Calculated properties

crystal  space group  system  theory  cell volume per atom [Å^3/atom]  measured
YGaSn2  Cmcm  -  r2SCAN meta-GGA  25  -
CsSc3Th2Se6  P-3m1  -  r2SCAN meta-GGA  25  -
GaAl2Se3  P-31m  -  r2SCAN+rVV10  25  -
Gd2MoO6  C2/c  -  r2SCAN+rVV10  13  -
Pb2Ni2O7  Fd-3m  -  r2SCAN meta-GGA  11  -
Ba24AgIn16P31  P1  -  r2SCAN meta-GGA  31  -
Ca2PbSnSi2O10  P-1  -  r2SCAN meta-GGA  13  -
CsCuSnS3  I-4m2  -  r2SCAN+rVV10  26  -
LiSc2Ti2N5  P41  -  r2SCAN meta-GGA  10  -
Ti7Rh10Ga3  P4/mmm  -  r2SCAN meta-GGA  14  -
Hg(HF)F2·H2O  C2/m  -  r2SCAN+rVV10  11  -
GaTaW11Se6S18  P6_3/mcm  -  r2SCAN+rVV10  20  -
KInS2  R-3m  -  r2SCAN meta-GGA  24  KInS2 (C2/c): volume 27.91 Å³/atom (diffraction)
LiMgPt2  Fm-3m  -  r2SCAN meta-GGA  14  -
Ti3Ni2Zn  Fd-3m  -  r2SCAN meta-GGA  14  -
NiCu4Zn  Cmmm  -  r2SCAN meta-GGA  12  -
Ir2Sn3  P63/mmc  -  r2SCAN meta-GGA  21  -
GdAg8Hg16Ga7S32  P-42m  -  r2SCAN meta-GGA  24  -
RbAlTe2  C2/c  -  r2SCAN+rVV10  37  -
NiIr2  Immm  -  r2SCAN meta-GGA  13  -
Mo2N3  Cmcm  -  DFT (PBEsol)  11  -
CuZn2AlS4  Pc  -  HSE06 hybrid DFT  19  -
IrPt3Ge4  P21/m  -  r2SCAN meta-GGA  16  -
CsLaMgTe3  Cmcm  -  r2SCAN meta-GGA  41  -
Co3Al2Ge4  P-3m1  -  r2SCAN meta-GGA  14  -
Cs2SnWN4  Imm2  -  r2SCAN+rVV10  26  -
Hf3OTe2  Immm  no spin  r2SCAN+rVV10  22  -
Hf4Hg3TlN2  P-3m1  -  r2SCAN meta-GGA  18  -
CaHg2Cd2O4(OH)Cl  C2/m  -  r2SCAN+rVV10  16  -
HgCdF4  P4/mmm  -  r2SCAN+rVV10  13  -
W4GeP3  Pm  -  SCAN  15  -
Mn12In4B3  Im-3m  -  r2SCAN meta-GGA  15  -